When Ni2Pd (P-3m1) is calculated with SevenNet-l3i5 (machine-learned potential), the bulk modulus is 174 GPa.
We ran MACE-MPA-0 (machine-learned potential) on tetragonal Al2CuIr (P4/mmm) and found that its lowest optical phonon at the zone centre (negative if imaginary) is 97.86 cm⁻¹.
We ran MACE-MPA-0 (machine-learned potential) on monoclinic B6N5P (Cm) (biaxial ε∥ = -1%, (010) plane) and found that its energy relative to the unstrained cell is 2.896 meV/atom and its mean in-plane stress, positive in tension is -6.749 GPa.
We ran MACE-MPA-0 (machine-learned potential) on tetragonal ordered Si0.75Sn0.25 (P-4m2) (biaxial ε∥ = +1.6%, (001) plane) and found that its energy relative to the unstrained cell is 3.602 meV/atom and its mean in-plane stress, positive in tension is 1.487 GPa.
We ran PBE on AlNbO4 (P-4m2) (remark: doubtful) and found that its mean electron effective mass is 0.71 m_e.
When rhombohedral In2Sc2YN5 (R3m) (uniaxial [1-100] strain of -0.75%) is calculated with PBE, the computed band gap is 0.71 eV.
We ran PBEsol on trigonal Al7Zr10 (P-31m) and found that its density of states within about 0.4 eV of the Fermi level is 0.982 states/eV per atom.
We ran PBE on SnP (I4mm) (-3% biaxial strain in the (001) plane) and found that its lattice constant a is 3.752 Å, its lattice constant c is 6.227 Å, its density is 5.672 g/cm³, its mean distance to the nearest neighbour is 2.627 Å, its shortest distance from P to its first shell of neighbours is 2.627 Å and its longest distance from P to its first shell of neighbours is 2.697 Å. Experiment gives SnP (GeP type, tetragonal, I4mm) a density of 5.68 g/cm³ (high-pressure phase quenched to ambient, powder X-ray diffraction). Experiment gives unstrained SnP (I4mm) a = 3.831, c = 5.963 Å.
We ran PET-OMat-S (machine-learned potential) on monoclinic Sn2Ni3Au2 (Cm) (uniaxial [010] strain of -0.8%) and found that its volume is 16.9 Å³/atom.
We ran PET-OMat-S (machine-learned potential) on antifluorite Na2Se (Fm-3m) (+2% biaxial strain in the (110) plane) and found that its energy relative to the unstrained cell is 3.199 meV/atom and its mean in-plane stress, positive in tension is 0.915 GPa.
We ran GFN1-xTB (tight binding) on Ga3AlP4 (R3m) and found that its volume is 22.2 Å³/atom.
We ran HSE03 on rock-salt SnTe (Fm-3m) (remark: doubtful: the gap is so narrow that the bands may be crossed or inverted) and found that its computed smallest direct gap is 0.130 eV. In the lab, SnTe (Fm-3m) shows a band gap of 0.18 eV.
When tetragonal Cu3Ru (P4/mmm) (shear strain of +3% between the [110] and [001] directions) is calculated with vdW-DF, the computed band gap is 0.00 eV.
We ran PBEsol on monoclinic ordered Si2.5Ge0.5N4 (Cc) (shear strain of +6.75% between the [001] and [010] directions) and found that its mean electron effective mass is 0.52 m_e.
When Zr2S2SeTe (P3m1) is calculated with PBE+D3(BJ), the density of states within about 0.2 eV of the Fermi level is 0.253 states/eV per atom.
We ran MACE-MPA-0 (machine-learned potential) on tetragonal ordered Hf0.5Zr0.5Se2 (I-4m2) and found that its volume is 27.5 Å³/atom.
We ran SevenNet-l3i5 (machine-learned potential) on hexagonal NiRu2 (P6_3/mmc) (remark: without LO-TO splitting) and found that its highest zone-center phonon frequency is 287 cm-1.
We ran PBEsol on orthorhombic ordered Cd0.25Zn0.75 (Pmm2) and found that its density of states within about 0.2 eV of the Fermi level is 0.269 states/eV per atom and its mean Fermi velocity is 11.01 10⁵ m/s.
We ran MACE-MPA-0 (machine-learned potential) on LiAgS (F-43m) and found that its longitudinal speed of sound in a polycrystal is 3.940 km/s, its transverse speed of sound in a polycrystal is 1.886 km/s and its elastic Debye temperature is 239.3 K.
We ran PBE0 on InN (F-43m) and found that its computed band gap is 1.05 eV. When it is measured, the band gap is 0.61 eV (zincblende, direct).
When orthorhombic PbMg (Pmma) (under biaxial strain of +3% in the (001) plane, other dimensions fixed) is calculated with r2SCAN (remark: without LO-TO splitting), the highest zone-center phonon frequency is 149 cm-1.
When trigonal ordered Ti0.5Zr0.5S2 (P-3m1) is calculated with PBE+D3(BJ), the density is 3.713 g/cm³, the mean distance to the nearest neighbour is 2.488 Å, the lattice constant a is 3.509 Å, the lattice constant c is 22.43 Å and the mean distance from the Ti site to its 6 nearest neighbours is 2.443 Å.
When orthorhombic MoW2Si6 (C222) is calculated with PBEsol, the bulk modulus is 231 GPa.
When orthorhombic Ru2AlKO6 (Imm2) (biaxial ε∥ = -0.5%, (001) plane) is calculated with MACE-MPA-0 (machine-learned potential), the energy relative to the unstrained cell is 0.430 meV/atom and the mean in-plane stress, positive in tension is -1.242 GPa.
We ran PBE+D3(BJ) on monoclinic ordered PtS0.5Se1.5 (P2/m) and found that its formation energy is -0.39 eV/atom.
We ran PET-MAD-S 1.6 (machine-learned potential) on monoclinic SiCO4 (P2_1) (biaxial ε∥ = +1.6%, (010) plane) and found that its energy relative to the unstrained cell is 2.917 meV/atom and its mean in-plane stress, positive in tension is 2.696 GPa.
We ran PBEsol on trigonal AlGaInSb3 (P3m1) (biaxial ε∥ = -2.4%, (0001) plane) and found that its strain normal to the (0001) plane is 1.350 %.
When W3Ge2Si4 (Fmm2) is calculated with MACE-MPA-0 (machine-learned potential), the shear modulus (Hill average) is 170.9 GPa, the Young's modulus (Hill average) is 419.1 GPa, the Poisson's ratio (Hill average) is 0.226, the longitudinal speed of sound in a polycrystal is 6.745 km/s, the transverse speed of sound in a polycrystal is 4.012 km/s and the elastic Debye temperature is 547.9 K.
When Cs2PdC2 (P-3m1) is calculated with HSE06@PBE, the computed smallest direct gap is 2.753 eV.
We ran r2SCAN on tetragonal Mn2ScLa3O8 (P4mm) and found that its largest spin moment on one atom is 4.290 μB.
When WTi2V2C5 (R3m) (+1.6% biaxial strain in the (0001) plane) is calculated with PBEsol, the density of states within about 0.2 eV of the Fermi level is 0.357 states/eV per atom.
When orthorhombic ordered Mg0.5Zn0.5O (Pmn2_1) (-3% [010] uniaxial strain, lateral dimensions fixed) is calculated with WC, the computed smallest direct gap is 1.794 eV. In experiments on Mg0.5Zn0.5O (alloy, P63mc), the band gap is 4.5 eV (film).